Simulation summary

tetragonal ordered Cu2Si0.25Ge0.75 (space group I4mm) by PET-OMAD-S (machine-learned potential) → volume 13.1 Å³ per atom
trigonal BSe (space group P-3m1) by rVV10 → volume 16.8 Å³ per atom
triclinic InCu3Ag (space group P-1) by PET-OMat-S (machine-learned potential) → volume 15.3 Å³ per atom
tetragonal BiRh2La2 (space group P4/mbm) by PET-OMAD-S (machine-learned potential) → volume 23.1 Å³ per atom
tetragonal Cu2LaP2 (space group P4/nmm) by DFT (PBEsol) → volume 16.2 Å³ per atom
orthorhombic ordered PbSnSe1.5Te0.5 (space group Pmm2) by DFT (PBEsol) → volume 28.6 Å³ per atom
monoclinic Sn2GeTe4 (space group C2/m) by DFT (PBEsol) → volume 30.1 Å³ per atom
tetragonal Au3PdHf2 (space group P4mm) by DFT (PBEsol) → volume 17.6 Å³ per atom
triclinic ordered GaAlTe1.5Se1.5 (space group P1) by PET-OMat-S (machine-learned potential) → volume 29.2 Å³ per atom
LiAl4InS4Se4 (space group P-42m) by DFT (PBEsol) → volume 23.0 Å³ per atom
V5W3Sn (space group Imm2) by r2SCAN meta-GGA → volume 15.1 Å³ per atom
trigonal Co2N (space group P-31m) by DFT (PBEsol) → volume 8.7 Å³ per atom [measured: Co2N (Pnnm): volume 9.52 Å³/atom (diffraction)]